Calculated properties

We ran MS1 on Y2MnNi4As3 (space group #115) (lattice parameters set to Y2MnNi4P3 values) and found that its net magnetic moment μ is 0.4 Bohr magnetons per atom.
When Hf2AlC (space group P63/mmc) (on the lattice of Ta2AlC) is calculated with optB88-vdW, the DOS near E_F (about ±0.2 eV) is 0.351 states/eV per atom.
We ran r2SCAN on Mg6Zn4Se2TeS7 (space group #6) and found that its average nearest-neighbor distance at the 4-coordinate Mg site is 2.496 Å.
When HfNb3In2 (space group #1) (under biaxial strain of -1% in the (001) plane) is calculated with HSE06, the theoretical band gap is 0.0 eV.
We ran PBEsol on plutonium trifluoride (PuF3) (space group #194) (+0.8% axial strain in the [11-20] direction) and found that its average transverse strain is -0.261 %.
When chalcopyrite cadmium tin arsenide (under biaxial strain of -1.5% in the (110) plane) is calculated with r2SCAN, the energy difference ΔE with respect to the unstrained lattice is 4.356 meV per atom and the direction-averaged in-plane stress σ_ip (positive for tension) is -1.568 GPa.
When LiZr3O6 (space group #8) is calculated with MACE-MPA-0 (machine-learned potential), the B_0 is 125 GPa.
We ran HISS on TaCo3 (space group P63/mmc) and found that its theoretical band gap is 0.0 eV.
We ran BEEF-vdW on MnFeCo6Ga4 (space group #139) and found that its DOS near E_F (about ±0.4 eV) is 0.510 states/eV per atom, its spin polarization near E_F is 19.39 % and its largest on-site spin moment is 2.979 Bohr magnetons.
We ran r2SCAN+D3(BJ) on C18H10Se2 (space group #14) and found that its volume per atom is 11 Å³/atom.
We ran PBEsol on SrTiO3 (space group I4/m) (+1% biaxial strain in the (001) plane) (remark: doubtful) and found that its electron effective mass m* is 1.85 m₀. As measured, SrTiO3 (Pm-3m) has an electron mass of 1.5 mₑ (a cyclotron mass, at a low temperature, by quantum oscillations, on electron-doped single crystals).
We ran AM05 on MnCu2TeO6 (space group R3) and found that its DOS near E_F (about ±0.2 eV) is 0.553 states/eV per atom, its spin polarization near E_F is 51.56 % and its largest on-site spin moment is 3.036 Bohr magnetons.